First-principles data

DFT-LDA predicts that Sc₂PBi (space group No. 194) (at 1.5 GPa) has a volume per atom of 21 A^3/atom.

MS-B86bl gives NbNiGe (space group P63mc) a volume per atom of 14 A^3/atom.

DFT (PBEsol) predicts that AlRhMo₂ (space group No. 47) has a volume per atom of 15 A^3/atom.

PBE0 gives LaKCs₂I₆ (space group No. 225) a volume per atom of 55 A^3/atom.

HSE06 hybrid DFT predicts that Ag₂SrSe₂ (space group No. 139) has a volume per atom of 24 A^3/atom.

LAK predicts that RbInS2 (space group R-3m) has a volume per atom of 26 A^3/atom. When RbInS2 (C2/c) is measured, the volume is 29.33 Å³/atom (diffraction).

DFT (PBEsol) gives In6N3PAs2 (space group P31m) (at 2 GPa) a volume per atom of 20 A^3/atom.

DFT (PBEsol) gives Mn₄Mg₄Si₃Ge (space group No. 107) (uniaxial strain ε = +0.5% along [110]) (remark: not the ground state) a volume per atom of 15 A^3/atom.